compound & symmetry & system & theory & remark & result & expt. \\
\hline
monoclinic Ru$_3$S$_5$F$_2$ & No. 7 & - & r2SCAN+rVV10 & - & volume per atom 14.6 Å3/atom & - \\
orthorhombic FeAl$_2$Ge & No. 63 & - & r2SCAN & - & mass per unit volume 5.46 g/cm³; signed distance to the hull of all other phases (positive above) 116 meV per atom; cohesive energy of the solid 4.00 eV/atom; N(E$_F$) 0.35 per eV per atom & - \\
orthorhombic Ni$_2$ZrCN$_4$ & No. 25 & - & r2SCAN+rVV10 & - & formation energy from the elements -0.41 eV/atom & - \\
orthorhombic iron diselenide & - & - & PBEsol & - & formation energy from the elements -0.46 eV/atom & formation enthalpy -108.7 kJ/mol, or -0.3755 eV/atom (powder, 298.15 K, assessed thermochemical data) \\
trigonal TiGeMoS$_4$ & No. 143 & - & r2SCAN+rVV10 & - & net spin moment 0.00 Bohr magnetons per atom & - \\
tetragonal BaAl$_2$I$_8$ & No. 118 & - & HSE06 & - & calculated smallest direct gap 4.45 eV & - \\
monoclinic LaNi$_2$Au$_3$Sb$_4$ & No. 7 & - & r2SCAN+rVV10 & - & mass per unit volume 10.48 g/cm³; signed distance to the hull of all other phases (positive above) 72 meV per atom; N(E$_F$) 0.37 per eV per atom & - \\
tetragonal Ba$_2$Sm$_2$ZnMn$_2$FeO$_{10}$ & No. 115 & - & r2SCANh & - & formation energy from the elements -2.73 eV/atom & - \\
CsNi3Ag5 & P4/nmm & - & r2SCAN & - & formation energy from the elements 0.22 eV/atom & - \\
orthorhombic Mg$_2$NbN$_3$ & No. 63 & (011) surface plane & r2SCAN & - & surface energy γ 1.50 J/m^2 & - \\
orthorhombic MnFe$_3$In$_2$O$_9$ & No. 63 & - & r2SCAN+U+rVV10 & - & G 72 GPa; Young modulus 191 GPa & - \\
HfFeRh2 & Fm-3m & - & r2SCAN & - & formation energy from the elements -0.56 eV/atom & - \\
trigonal CaZnS$_2$ & No. 156 & - & r2SCAN & - & volume per atom 22.0 Å3/atom & - \\
monoclinic Cd$_2$AsSe$_4$F & No. 11 & - & r2SCAN+rVV10 & - & calculated smallest direct gap 0.91 eV & - \\
monoclinic LiAl(SeO$_4$)$_2$ & No. 5 & (001) surface plane & r2SCAN & - & surface energy γ 0.36 J/m^2 & - \\
cubic NaBaMnTaO$_6$ & No. 216 & - & HSE06 & - & calculated band gap 2.62 eV & - \\
chalcopyrite copper gallium selenide & - & - & r2SCAN+rVV10 & - & bulk modulus K 73 GPa & bulk modulus 71 GPa (chalcopyrite) \\
Y3B2 & P-6m2 & - & r2SCAN & - & formation energy from the elements -0.32 eV/atom & - \\
hexagonal Nb$_4$P$_3$N & No. 194 & - & r2SCAN+rVV10 & - & formation energy from the elements -1.10 eV/atom & - \\
orthorhombic V$_2$NiCuSi$_2$ & No. 31 & (101) surface plane & r2SCAN & - & surface energy γ 2.35 J/m^2 & - \\
orthorhombic Ni$_2$IrO$_5$ & No. 52 & - & r2SCAN+U & - & formation energy from the elements -0.95 eV/atom & - \\
W3MnCo4B4 & Pm & - & r2SCAN & - & largest atom-resolved magnetic moment 2.78 μB; magnetisation μ$_{0M}$ 0.00 T; unsigned degree of spin polarisation at E$_F$ 0.00 %; energy of the lowest non-ferromagnetic order relative to the ferromagnetic state -8 meV per magnetic atom & - \\
Lu2CoRu3 & R-3m & (10-11) surface & r2SCAN & - & surface energy γ 2.19 J/m^2 & - \\
rhombohedral Gd$_2$Ni$_2$O$_5$ & No. 155 & - & r2SCAN+U & - & formation energy from the elements -2.56 eV/atom & - \\
InSbTe2 & R-3m & - & r2SCAN+rVV10 & - & volume per atom 31.4 Å3/atom & - \\
monoclinic Hg$_3$(BH$_4$)$_2$Te$_2$ & No. 5 & - & r2SCAN+rVV10 & - & volume per atom 15.7 Å3/atom & - \\
tetragonal NiPd$_{11}$Tl$_4$H$_3$ & No. 99 & - & r2SCAN & the magnetic order is undecided & largest atom-resolved magnetic moment 0.47 μB; magnetisation μ$_{0M}$ 0.02 T; unsigned degree of spin polarisation at E$_F$ 44 %; energy of the lowest non-ferromagnetic order relative to the ferromagnetic state 2 meV per magnetic atom & - \\
monoclinic CuWO$_3$F$_2$ & No. 11 & - & r2SCAN+U+rVV10 & - & calculated smallest direct gap 2.87 eV & - \\
monoclinic IrMoO$_6$ & No. 14 & (10$\bar{3}$) surface plane & r2SCAN & - & electron work function 7.18 eV & - \\
NaCl-type thorium monocarbide & - & - & r2SCAN, quasi-harmonic to first order & - & mean linear thermal expansion coefficient at 300 K from r2SCAN 9.6 10⁻⁶/K; mean linear CTE (300–1000 K, r2SCAN) 9.8 10⁻⁶/K; Grüneisen γ (300 K, r²SCAN) 2.01; α$_V$ B$_T$ (300 K, r²SCAN) 3.95 MPa/K & linear thermal expansion coefficient 6.48 10⁻⁶/K (rock salt) \\
orthorhombic Sr$_2$La$_2$O$_5$ & No. 63 & - & r2SCAN & - & mass per unit volume 5.62 g/cm³; signed distance to the hull of all other phases (positive above) 57 meV per atom; cohesive energy of the solid 6.16 eV/atom & - \\
monoclinic Cd$_3$Be$_2$O$_5$ & No. 6 & - & r2SCAN & - & mass per unit volume 6.73 g/cm³; signed distance to the hull of all other phases (positive above) 48 meV per atom; cohesive energy of the solid 4.40 eV/atom & - \\